Calculated properties

Calculations on MnFeCO4 [Pnma] with PBE+U yield a lattice constant a of 9.639 Å, a lattice constant b of 3.541 Å and a lattice constant c of 9.443 Å. With WC, we obtain for monoclinic Ti2PtNiSi4 [Pm] (biaxially strained by +0.5% in the (010) plane) a density of states within about 0.2 eV of the Fermi level of 0.605 states/eV per atom. Calculations on cubic SrTiO3 [Pm-3m] (+3% uniaxial strain along [001]) with r2SCAN+D3(BJ) yield an energy relative to the unstrained cell of 9.369 meV/atom and a uniaxial stress, positive in tension of 8.139 GPa. Calculations on a 2D form of TaTe2 (biaxially strained in plane by +4.5%) with DFT-LDA (remark: without LO-TO splitting) yield a highest zone-center phonon of 189 cm-1. With DFT (PBE), we obtain for a sheet of LiGaSSe (remark: doubtful) a work function of 5.8 eV. With DFT (PBEsol), we obtain for hexagonal SiO2 [P6422] (biaxially strained by -0.8% in the (0001) plane) a volume of 14 Å³/atom. Experiment gives unstrained SiO2 (P6222) a volume of 13.23 Å³/atom (diffraction). With TASK, we obtain for rock-salt SrS [Fm-3m] (at 4.5 GPa) a hole mass (harmonic mean over directions) of 0.609 m_e. Calculations on tetragonal CaZn2Pb2 [P4/nmm] with PET-OMAD-S (machine-learned potential) yield a lowest optical phonon at the zone centre (negative if imaginary) of -40.10 cm⁻¹.